First-principles data

VMnIn2 [F-43m] by HISS => lowest zone-center optical phonon frequency (negative if imaginary) -236.1 cm-1
PtRu3 [#221] by RPA@PBEsol (remark: doubtful: it includes the strain energy of another functional's geometry) => ΔE_f 0.04 eV atom⁻¹
BaCaO6SrW [#8] by r2SCAN meta-GGA => atomic volume 14.4 A^3/atom
AlGaV2O8 [Cm] by r²SCAN+rVV10 => calculated E_gap 2.59 eV
Ba2LaO6Ta [#12] by vdW-DF-cx (remark: doubtful: it includes the strain energy of another functional's geometry) => ΔE_f -3.47 eV atom⁻¹
Ag2BaF8Ti [#10], +0.75% biaxial strain in the (100) plane by PBEsol+U => calculated direct gap E_g,dir 2.157 eV
Hg2Si2Sr [#139] by OFR2 => atomic volume 23.0 A^3/atom
GeSe [#156] by r²SCAN+rVV10 => atomic volume 26.4 A^3/atom; vs experiment: GeSe (Pnma): volume = 22.57 Å³/atom (diffraction)
GaAl2BN4 [I-42m] by vdW-DF2 => atomic volume 9.9 A^3/atom
LiRb2Sb [#63] by HSEsol => frequency of the highest optical mode at Γ in the computed cell 447.6 cm-1
CSi3 [#59] by PET-OMAD-S (machine-learned potential) => atomic volume 14.7 A^3/atom
Hf2ZrS3Se3 [P3m1], at 1 GPa by r²SCAN+D3(BJ) => atomic volume 23.2 A^3/atom